Compound; Symmetry; System; measured; Method; Remark; Result
CoPd; P3m1; -; Co0.5Pd0.5 (alloy, Fm-3m): ordered moment = 1.97 μB (for Co, magnetic diffuse neutron scattering); AM05; -; "density of states within about 0.2 eV of the Fermi level 0.933 states/eV per atom; spin polarisation near the Fermi level -67.65 %; largest spin moment on one atom 1.914 μB"
CoPtCu6; P-6m2; +0.75% biaxial strain in the (0001) plane; -; EAM (force field); -; "energy relative to the unstrained cell 1.214 meV/atom; mean in-plane stress, positive in tension 2.169 GPa"
ordered Zr0.5Ti0.5O2; P-4m2; -; -; WC; -; volume 10 Å³ per atom
HfSc3; P-6m2; -; -; DFT-LDA; -; elastic Debye temperature 306.6 K
2H-WS2; P63/mmc; at 0.5 GPa; -; PET-OMat-S (machine-learned potential); doubtful: it includes the strain energy of another functional's geometry; enthalpy relative to the R3m structure -3.27 meV/atom
NiFe; R-3m; -; -; GGA-PBE; doubtful: it includes the strain energy of another functional's geometry; formation energy 0.0 eV per atom
Ga2AsBi; P-4m2; -2.25% biaxial strain in the (110) plane; -; SevenNet-0 (machine-learned potential); without LO-TO splitting; highest zone-center phonon 196 cm⁻¹
Ba3Ti2SnO9; Pmm2; +4.5% uniaxial strain along [010]; -; revTPSS; doubtful; hole mass (harmonic mean over directions) 1.157 m_e
Y2MnFeO6; P-6m2; at 8 GPa; -; GGA-PBEsol; not the ground state; volume 12 Å³ per atom
BaGa2As2; P21/c; -4.5% biaxial strain in the (010) plane, other dimensions held; -; GGA-PBEsol; doubtful; electron effective mass 0.34 electron masses
CuZnO2; P3m1; -; -; GGA-PBEsol; -; volume 12 Å³ per atom
La2InAl2Sb; Imm2; -2% biaxial strain in the (001) plane; -; GGA-PBE; -; volume 27 Å³ per atom
TaAl; P4/mmm; -; -; GGA-PBE; -; "density 10.27 g/cm³; mean distance to the nearest neighbour 2.835 Å; lattice constant a 2.835 Å; lattice constant c 4.185 Å; shortest distance from Al to another atom 2.835 Å"
Fe2S3; R-3c; +3% uniaxial strain along [0001], other dimensions held; -; GGA-PBEsol; -; "mean distance to the nearest neighbour 2.235 Å; shortest distance from S to its first shell of neighbours 2.235 Å; longest distance from S to its first shell of neighbours 2.244 Å"
Pt6AgIn; P4/mmm; +2% biaxial strain in the (110) plane, other dimensions held; -; GGA-PBEsol; -; "density of states within about 0.2 eV of the Fermi level 0.933 states/eV per atom; energy relative to the unstrained cell 18.29 meV/atom; mean in-plane stress, positive in tension 9.025 GPa"
rhombohedral BiFeO3; -; at 20 GPa; BiFeO3 (rhombohedrally distorted perovskite, R3c) at ambient pressure: ordered moment = 4.11 μB (single crystal, for Fe); PBE0; -; "theoretical smallest direct gap 3.907 eV; largest spin moment on one atom 4.079 μB"
La3AgGeS7; P63; +2% biaxial strain in the (0001) plane, other dimensions held; -; r2SCAN meta-GGA; -; electron effective mass 1.14 electron masses
Ag2Ga2SeTe3; Pmm2; at 4.5 GPa; -; PET-OMat-S (machine-learned potential); -; volume 23 Å³ per atom
GeC; P-6m2; -; -; GGA-PBE; doubtful; density of states within about 0.2 eV of the Fermi level 0.392 states/eV per atom
ordered Si0.5Ge0.125Sn0.375; Cmm2; +1.6% biaxial strain in the (001) plane; -; r2SCAN meta-GGA; -; theoretical band gap 0.0 eV
Ga2Al2As3Bi; Pm; +1% uniaxial strain along [100], other dimensions held; -; PBE+D3(BJ); -; theoretical band gap 0.0 eV
AlB4N3As2; Cm; at 4 GPa; -; GFN1-xTB (tight binding); doubtful: it relaxed to a cell whose proportions differ from the given one's by over 8%; volume 11 Å³ per atom
Fe3Ni2; P4/mmm; -; Fe0.6Ni0.4 (alloy, Fm-3m): saturation moment per atom = 1.8 μB (experimental value quoted from Swartzendruber et al.); revTPSS; -; magnetic moment 1.8 μB per atom
RbBSe3; P21/c; +1.6% biaxial strain in the (100) plane; -; PBE0@PBE; -; theoretical band gap 3.3 eV